First-principles data

GGA-PBEsol run on IrCoAl2 [P4/mmm], +0.8% uniaxial strain along [100] finished: unit-cell edge length c = 5.778 Å, mass density = 10.21 g/cm3, mean nearest-neighbor separation = 2.502 Å, minimum first-shell distance around Al = 2.476 Å, d_max from Al to its first coordination shell = 3.066 Å, ⟨ε_⊥⟩ = -0.223 %
PET-MAD-S 1.6 (machine-learned potential) run on SrPtSb [P-6m2] finished: mean atomic volume = 26.9 A^3/atom
revPBE run on hexagonal-diamond germanium, +1% strain applied along the [11-20] axis (remark: without LO-TO splitting) finished: highest Γ-point phonon frequency = 272 1/cm [measured: unstrained Ge (4-layer polytype, P63/mmc): highest zone-centre phonon 299 cm⁻¹ (powder, Raman)]
GGA-PBE run on wolframite nickel(II) tungstate finished: electron effective mass m* = 0.93 m₀